Calculated properties

Ba2Pd4Bi3As in I4mm
functional: DFT-PBEsol
formation energy: -0.55 eV per atom

CsCl-type ruthenium aluminide
functional: DFT-r2SCAN
remark: doubtful: it includes the strain energy of another functional's geometry
formation energy: -0.71 eV per atom
experiment: formation enthalpy = -124 kJ/mol, or -0.643 eV per atom (give or take 0.017, by direct synthesis calorimetry)

trigonal HfZr2CN2 in P3m1
functional: DFT-r2SCAN
formation energy: -1.74 eV per atom

TiTaNbC3 in I4mm
functional: r²SCAN+rVV10
remark: doubtful: it includes the strain energy of another functional's geometry
formation energy: -0.83 eV per atom

Cu3S4 in Fd-3m
functional: TPSS
remark: doubtful: it includes the strain energy of another functional's geometry
formation energy: 0.05 eV per atom

orthorhombic Na2In3Sn2Pb in Pmmm
functional: PET-OMat-S (machine-learned potential)
formation energy: -0.12 eV per atom

rhombohedral BeGeAs2 in R3m
functional: PET-OMAD-S (machine-learned potential)
formation energy: -0.12 eV per atom

rhombohedral tungsten disulphide, 2D sheet, 1 monolayer
functional: MACE-MPA-0+D3(BJ) (machine-learned potential)
formation energy: -0.86 eV per atom

SnGeSeS in Amm2
functional: DFT-PBEsol
formation energy: -0.30 eV per atom

HfZrFe4 in P-6m2
functional: RPBE
remark: doubtful: it includes the strain energy of another functional's geometry
formation energy: -0.24 eV per atom

hexagonal MgMn6Sn3Ge3 in P-6m2
functional: DFT-r2SCAN
formation energy: -0.04 eV per atom

orthorhombic Hf4Tl2Sn in Cmmm
functional: PET-OMat-S (machine-learned potential)
formation energy: 0.10 eV per atom

rhombohedral lutetia in R-3c
functional: MACE-MPA-0+D3(BJ) (machine-learned potential)
formation energy: -3.92 eV per atom
experiment: Lu2O3 (Ia-3): formation enthalpy = -1877 kJ/mol (powder, 298.15 K, assessed combustion calorimetry)

rhombohedral CdMg2O3 in R3
functional: DFT-PBEsol
formation energy: -2.09 eV per atom

cubic Li2ZnGe in F-43m
functional: DFT (LDA)
remark: doubtful: it includes the strain energy of another functional's geometry
formation energy: -0.37 eV per atom

NbSnPtSe2S4, sheet
functional: optB88-vdW
formation energy: -0.50 eV per atom

Ga4PN3 in P-43m
functional: PET-OMAD-S (machine-learned potential)
formation energy: -0.36 eV per atom

orthorhombic Al4P2AsSb in Pmm2
functional: PW91
remark: doubtful: it includes the strain energy of another functional's geometry
formation energy: -0.48 eV per atom

orthorhombic MnFe2Ni3 in Pmmm
functional: DFT-PBE
remark: doubtful: it includes the strain energy of another functional's geometry
formation energy: -0.01 eV per atom

monoclinic MgZn4CdO6 in C2
functional: DFT-PBEsol
formation energy: -1.60 eV per atom

rhombohedral In2CTe in R3m
functional: DFT-r2SCAN
remark: doubtful: it includes the strain energy of another functional's geometry
formation energy: 0.36 eV per atom

Al2PCl in Pmn21, sheet, 1 layer
functional: r²SCAN+D3(BJ)
remark: doubtful: it includes the strain energy of another functional's geometry
formation energy: -0.67 eV per atom

rhombohedral W3Cr2MoN6 in R3
functional: DFT-PBEsol
formation energy: -0.51 eV per atom

SiGe5C4 in Cm
functional: DFT-PBE
formation energy: 0.77 eV per atom

ZrBeSi in P63/mmc
functional: DFT-PBE
formation energy: -0.76 eV per atom

monoclinic YSc4Al3N8 in Pm
functional: DFT-PBE
remark: doubtful: it includes the strain energy of another functional's geometry
formation energy: -1.49 eV per atom

orthorhombic Na4AgCl3Br2 in Immm
functional: DFT-PBEsol
formation energy: -1.49 eV per atom

monoclinic Bi2P2Te2S in P2/m
functional: AM05
formation energy: 0.11 eV per atom

pyrochlore Y2Hf2O7 in Fd-3m
functional: DFT-PBE
formation energy: -3.59 eV per atom

orthorhombic GeSc2Se2Te2 in Imm2
functional: DFT-PBE
formation energy: -0.97 eV per atom

Si3CGe2 in P3m1
functional: WC
remark: doubtful: it includes the strain energy of another functional's geometry
formation energy: 0.35 eV per atom

orthorhombic Ti2SiGe in Pmma
functional: rev-vdW-DF2
remark: doubtful: it includes the strain energy of another functional's geometry
formation energy: -0.43 eV per atom